O3-type NaCrS2 (R-3m) by GGA-PBEsol -> net magnetic moment 0.8 μB/atom
ScKSTe (R3m) by PET-OMat-S (machine-learned potential) -> bulk modulus 38 GPa
Pd-Au-Ag-Sn compound Pd4Au3Ag2Sn3 (P-3m1) by r²SCAN -> density of states within about 0.4 eV of the Fermi level 0.376 states/eV per atom
GaTlSeTe (P4mm), P = 2 GPa by LDA -> density of states within about 0.2 eV of the Fermi level 0.449 states/eV per atom, mean Fermi velocity 6.729 10⁵ m/s
cesium rubidium lithium chloride (CsRbLi4Cl6) (C2/m), ε_biax = +1% in the (001) plane, all other strains zero by GGA-PBE -> mean electron effective mass 0.44 m_e
ZrSSe, free-standing 2D crystal by GGA-PBEsol -> lowest optical phonon at the zone centre (negative if imaginary) 78.28 cm⁻¹
cubic gallium antimonide by HSE06 -> calculated band gap 0.5 eV; vs lab value: band gap 0.81 eV (zincblende, 4 K)
FeB (iron monoboride) (Cmcm) by GGA-PBEsol -> density of states within about 0.2 eV of the Fermi level 0.798 states/eV per atom, mean Fermi velocity 2.531 10⁵ m/s, spin polarisation near the Fermi level -54.92 %, largest spin moment on one atom 1.196 μB; vs lab value: FeB (Pnma): ordered moment 1.1 μB (for Fe, 4 K, magnetisation)
indium aluminum antimonide (InAlSb2) (P-4m2) by PET-MAD-S 1.6 (machine-learned potential) -> volume 32 Å³/atom
Cd4S3Se (P3m1) by GGA-PBE -> mean electron effective mass 0.10 m_e
cesium copper fluoride (Cs3CuF5) (P4/mbm) by GGA-PBE -> volume 24 Å³/atom
Cd4SnSiO8 (F-43m) by GGA-PBE -> bulk modulus 131 GPa
Hf2Zr3S10, sheet, +1.2% biaxial strain in its plane by GGA-PBE -> electron affinity 5.2 eV
lead titanium niobium oxide (Pb2TiNbO6) (P4/mmm) by MACE-MPA-0 (machine-learned potential) (remark: without LO-TO splitting) -> highest zone-center phonon frequency 455 cm-1
HfSiO4 (hafnium silicate) (Cmmm) by GGA-PBE -> static dielectric constant 25; vs lab value: HfSiO4 (amorphous): static permittivity 11
hafnium cobalt phosphide (Hf2Co12P7) (P-6), ferromagnetic by GGA-PBEsol -> lattice constant a 8.799 Å, lattice constant c 3.483 Å, density 9.108 g/cm³, mean distance to the nearest neighbour 2.210 Å